According to r2SCAN+D4, C16H2Br2F10N4 in No. 2 (external pressure of 2 GPa) has an average volume per atom of 11.0 Å^3/atom. Measurements on C16H2Br2F10N4 (P-1) at ambient pressure find a volume of 12.45 Å³/atom (100 K, diffraction).
According to Vashishta (force field), SiO2 in No. 182 (-3% [1-100] uniaxial strain) has an average volume per atom of 14.2 Å^3/atom. Experimentally, unstrained SiO2 (P3221) has a volume of 12.57 Å³/atom (diffraction).